Compound & Space group & System & Theory & Result & experiment \\
\hline
monoclinic Co$_{2}$TcO$_{4}$(OH)$_{3}$ & P2$_{1}$/m & - & r²SCAN+U+rVV10 & formation energy from the elements -1.29 eV per atom & - \\
hexagonal W$_{2}$ReC$_{3}$ & P$\bar{6}$2m & neutral missing C atom, C-rich growth conditions & DFT (r2SCAN) & ΔE$_{f}$ 2.34 eV & - \\
hexagonal WTeSe & P6$_{3}$mc & - & the study of doping limits (r²SCAN+rVV10, against HSE06's band edges) & p-type Fermi-level pinning energy above the valence-band maximum -1.37 eV; n-type pinning energy below the CBM -0.80 eV & - \\
monoclinic Ag$_{8}$Ru$_{8}$O$_{27}$ & Pm & (010) surface plane & DFT (r2SCAN) & E$_{surf}$ 0.64 J/m^2 & - \\
monoclinic Rh$_{2}$Te$_{2}$O$_{6}$(TeO$_{3}$) & Cc & - & hybrid DFT (HSE06) & calculated energy band gap 2.08 eV & - \\
monoclinic YIr$_{3}$B & Cm & treated as non-magnetic & DFT (r2SCAN) & formation energy from the elements -0.72 eV per atom & - \\
monoclinic NH$_{4}$Mo$_{5}$S$_{10}$·2NH$_{3}$ & Pm & - & r²SCAN+rVV10 & bulk modulus B 31 GPa & - \\
tetragonal YNiP$_{2}$ & I$\bar{4}$m2 & (103) surface plane & RPBE & H adsorption energy (RPBE) -0.35 eV & - \\
orthorhombic ZnAlPS & Pna2$_{1}$ & - & hybrid DFT (HSE06) & calculated direct band gap 3.57 eV & - \\
orthorhombic YSi & Cmcm & - & r²SCAN+rVV10 & volume per atom 22.1 Å³/atom & - \\
trigonal Na$_{2}$Sc$_{4}$S$_{5}$ & P$\bar{3}$m1 & - & r²SCAN+rVV10 & volume per atom 20.2 Å³/atom & - \\
orthorhombic Mg$_{2}$PtO$_{4}$ & Imma & - & DFT (r2SCAN) & formation energy from the elements -2.02 eV per atom & - \\
tetragonal LaCo$_{9}$Ge$_{4}$ & I4/mcm & - & DFT (r2SCAN) & bulk modulus B 151 GPa & - \\
triclinic LiGdHg$_{10}$Se$_{4}$S$_{8}$ & P1 & (011) surface plane & r²SCAN+rVV10 & E$_{surf}$ 0.37 J/m^2 & - \\
trigonal Nb$_{4}$P$_{2}$N$_{3}$ & P$\bar{3}$m1 & - & DFT (r2SCAN) & volume per atom 12.5 Å³/atom & - \\
CsK5Mg6F18 & C2/m & - & r²SCAN+rVV10 & volumetric mass density 3.53 g cm⁻³; decomposition energy ΔE$_{d}$ (compound minus competing phases) 11 meV/atom; energy of cohesion 4.68 eV per atom & - \\
trigonal LiMg$_{2}$AsI$_{2}$ & P$\bar{3}$m1 & - & hybrid DFT (HSE06) & calculated direct band gap 2.88 eV & - \\
Si2OSe3 & P-4n2 & - & DFT (r2SCAN) & shear modulus G 19 GPa; tensile modulus 42 GPa & - \\
Cs2Cu3Au3S4 & Cm & - & r²SCAN+rVV10 & volume per atom 22.0 Å³/atom & - \\
orthorhombic CuMg$_{3}$AlTe$_{5}$ & C222 & Ni-on-Cu substitution & the study of a defect (r²SCAN+rVV10, along one configuration coordinate) & total Huang-Rhys (HR) factor of the defect centre 5.7; acceptor-related photoluminescence bandwidth (room temperature) 0.23 eV & - \\
MgZnAlO2(BO3) & Pmc21 & (102) surface & DFT (r2SCAN) & E$_{surf}$ 1.17 J/m^2 & - \\
trigonal Pt$_{4}$Te$_{7}$ & P3m1 & (0001) surface plane, slab: large & the study of adsorption in BEEF-vdW (on RPBE's structures) & BEEF-vdW uncertainty in the adsorption energy of OH 0.26 eV; BEEF-vdW uncertainty in the adsorption energy of OOH 0.37 eV; BEEF-vdW ensemble uncertainty in the adsorption energy difference between OH and OOH 0.18 eV & - \\
monoclinic CdS & C2/m & - & r²SCAN+rVV10 & bulk modulus B 32 GPa & CdS (wurtzite, P63mc): bulk modulus = 62 GPa (298 K) \\
Cs2PtTe2 & Cmmm & - & r²SCAN+rVV10 & volume per atom 37.6 Å³/atom & - \\
Ti3TaO2 & Cmcm & (010) surface & DFT (r2SCAN) & work function φ 3.54 eV & - \\
trigonal MnBe$_{2}$As$_{2}$ & P$\bar{3}$m1 & - & DFT (r2SCAN) & total magnetic moment per atom 0.00 Bohr magnetons per atom & - \\
L10 CoPt & P4/mmm & - & DFT (r2SCAN) & volume per atom 13.3 Å³/atom & volume = 13.34 Å³/atom (diffraction) \\
trigonal YZnAsS & P3m1 & interstitial H & the study of a defect (r²SCAN, against HSE06's band edges) & energy of formation of the defect with the Fermi energy at the gap centre, in the growth limit that favours it 1.68 eV & - \\
CsScO2 & Pna21 & - & DFT (r2SCAN) & formation energy from the elements -2.92 eV per atom & - \\
GaAlO3 & R32 & - & HSE06, of the electrons alone, at long wavelengths & optical anisotropy Δn 0.020; refractive index 1.850 & - \\
monoclinic Ca$_{2}$ScTaO$_{6}$ & P2$_{1}$/c & - & DFT (r2SCAN) & volumetric mass density 5.48 g cm⁻³; decomposition energy ΔE$_{d}$ (compound minus competing phases) -31 meV/atom; energy of cohesion 6.82 eV per atom & - \\
cubic BaRhSb & P2$_{1}$3 & - & DFT (r2SCAN) & bulk modulus B 61 GPa & - \\